DFT results

## Heusler MnPd2Sb (Fm-3m), +1.6% uniaxial strain along [001], other dimensions held
LDA (VWN) results
density of states within about 0.2 eV of the Fermi energy: 0.447 states/eV per atom
average vF: 5.249 10⁵ m/s
spin polarization near EF: -18.20 %
largest local spin magnetic moment μ_spin: 3.913 Bohr magnetons
experimental value: unstrained MnPd2Sb (Fm-3m): ordered moment 4.4 μB (for Mn, magnetic and neutron diffraction study)

## trigonal Pt2SnTe6 (P-3m1), -1% uniaxial strain along [1-100]
r2SCAN+D3(BJ) results
density of states within about 0.2 eV of the Fermi energy: 0.440 states/eV per atom

## tetragonal BLaNNi (P4/nmm), +3% biaxial strain in the (100) plane
r²SCAN results
density of states within about 0.2 eV of the Fermi energy: 0.431 states/eV per atom

## PdPtSn8 (C222)
GGA-PBE results
density of states within about 0.2 eV of the Fermi energy: 0.410 states/eV per atom

## tetragonal FeMnNi3Pd3 (P-4m2), +1% biaxial strain in the (001) plane
GGA-PBEsol results
density of states within about 0.2 eV of the Fermi energy: 0.685 states/eV per atom
spin polarization near EF: -40.75 %
largest local spin magnetic moment μ_spin: 3.698 Bohr magnetons
energy relative to the unstrained structure: 1.725 meV per atom
average in-plane stress (tensile positive): 2.283 GPa

## orthorhombic MoN3TiV (Imm2), at 9 GPa
LDA results
density of states within about 0.2 eV of the Fermi energy: 0.614 states/eV per atom

## hexagonal NbS4W (P-6m2), +1.5% biaxial strain in the (0001) plane
GGA-PBE results
density of states within about 0.2 eV of the Fermi energy: 0.440 states/eV per atom

## GaSbTe3 (R3m)
rev-vdW-DF2 results
density of states within about 0.2 eV of the Fermi energy: 0.344 states/eV per atom

## CsCl-type ruthenium aluminide, at 2 GPa
r²SCAN results
density of states within about 0.2 eV of the Fermi energy: 0.753 states/eV per atom
average vF: 5.829 10⁵ m/s
melting temperature: 2727 K
experimental value: RuAl (CsCl type, Pm-3m) at ambient pressure: melting point 2300 K

## KLiMoCl6 (F-43m)
GGA-PBE results
density of states within about 0.2 eV of the Fermi energy: 0.502 states/eV per atom
spin polarization near EF: 100 %
largest local spin magnetic moment μ_spin: 1.890 Bohr magnetons

## rhombohedral COV2 (R-3m), -3% biaxial strain in the (0001) plane
GGA-PBE results
density of states within about 0.2 eV of the Fermi energy: 0.570 states/eV per atom
average vF: 3.813 10⁵ m/s
energy relative to the unstrained structure: 26.38 meV per atom
average in-plane stress (tensile positive): -15.46 GPa

## Bi (C2/m)
GGA-PBE results
density of states within about 0.2 eV of the Fermi energy: 0.544 states/eV per atom
average vF: 11.64 10⁵ m/s

## rhombohedral C3NZr4 (R-3m)
GGA-PBE results
density of states within about 0.2 eV of the Fermi energy: 0.163 states/eV per atom

## Cu (Fm-3m)
PBEsol+SOC results
density of states within about 0.2 eV of the Fermi energy: 0.301 states/eV per atom
average vF: 10.97 10⁵ m/s

## tetragonal ordered Zr0.5Ti0.5C (P4/mmm)
r2SCAN+SOC results
density of states within about 0.2 eV of the Fermi energy: 0.135 states/eV per atom

## hexagonal SSeZr (P6_3mc)
PBE+D3(BJ) results
remark: doubtful
density of states within about 0.2 eV of the Fermi energy: 0.166 states/eV per atom

## rhombohedral CHf2O (R-3m)
GGA-PBE results
density of states within about 0.2 eV of the Fermi energy: 0.261 states/eV per atom
average vF: 6.839 10⁵ m/s

## tetragonal PdTh2 (I4/mcm), on the lattice of Th2Cu
GGA-PBEsol results
remark: doubtful
density of states within about 0.2 eV of the Fermi energy: 1.134 states/eV per atom

## hexagonal ClPW (P-6m2)
LDA (VWN) results
density of states within about 0.2 eV of the Fermi energy: 0.650 states/eV per atom

## rhombohedral AsIn2N (R3m)
LDA results
density of states within about 0.2 eV of the Fermi energy: 0.177 states/eV per atom

## tetragonal AlCuTi2 (P4/mmm), -1% biaxial strain in the (001) plane
LDA results
density of states within about 0.2 eV of the Fermi energy: 1.007 states/eV per atom

## rhombohedral Au5Sb (R32)
GGA-PBEsol results
density of states within about 0.2 eV of the Fermi energy: 0.275 states/eV per atom

## MnP-type iron monophosphide (Pnma)
GGA-PBE results
remark: doubtful
density of states within about 0.2 eV of the Fermi energy: 0.232 states/eV per atom

## Ti3Zn (Pmm2)
WC results
density of states within about 0.2 eV of the Fermi energy: 1.033 states/eV per atom
average vF: 1.513 10⁵ m/s